Calculated properties

a CaRu$_2$As$_2$(001) slab (I4/mmm) was studied in DFT-r2SCAN, where its electron work function equals 2.00 eV.
a NiCrO$_4$(011) slab (Cmcm) was studied in DFT-r2SCAN, where its ionisation energy equals 7.35 eV.
Within vdW-DF-cx, 4H-SnS$_2$ (P6$_3$mc) is found to have a magnetization M of 0.00 μB per atom.
Within DFT-r2SCAN, scheelite-type HfSiO4 (I41/a) is found to have a magnetization M of 0.00 μB per atom.
KYSiS$_4$ (P2$_1$) was studied in an estimate of Ce³⁺'s light (PBEsol ΔSCF and a learned potential's force constants, scaled to measurement), where its estimated E$_{em}$ (Ce³⁺, 5d→4f) equals 2.61 eV.
Within HSE06+D3, Hg$_2$CdSe$_2$S (Cmc2$_1$) is found to have a calculated bandgap of 0.67 eV.
CdZn2Se3 (Cc) was studied in G0W0 with spin-orbit coupling, where its calculated bandgap equals 2.13 eV.
Li$_2$PtF$_6$ (P4$_2$/mnm) was studied in r2SCAN+rVV10, where its theoretical density equals 5.61 g/cm3, its E$_{compound}$ − E$_{competing}$ phases equals -112 meV per atom and its cohesive energy E$_c$ equals 4.00 eV/atom. Experiment gives Li2PtF6 (Na2SnF6 type, P21/c) a density of 5.33 g/cm³ (direct density measurement).
NdFe2Ge2 (I4/mmm) was studied in DFT-r2SCAN, where its compression modulus equals 107 GPa.
perovskite NaSbO$_3$ (Pnma) was studied in DFT-r2SCAN, where its enthalpy of formation equals -1.74 eV/atom.
Within HSE06 with spin-orbit coupling where it matters, at 300 K, Cd$_2$GeO$_4$ (Pnma) is found to have an electron density-of-states effective mass (HSE06) of 0.31 m0.
Ba$_5$Nb$_4$O$_{15}$ (P$\bar{3}$m1) was studied in DFT-r2SCAN, where its theoretical density equals 6.24 g/cm3, its E$_{compound}$ − E$_{competing}$ phases equals -42 meV per atom and its cohesive energy E$_c$ equals 6.48 eV/atom.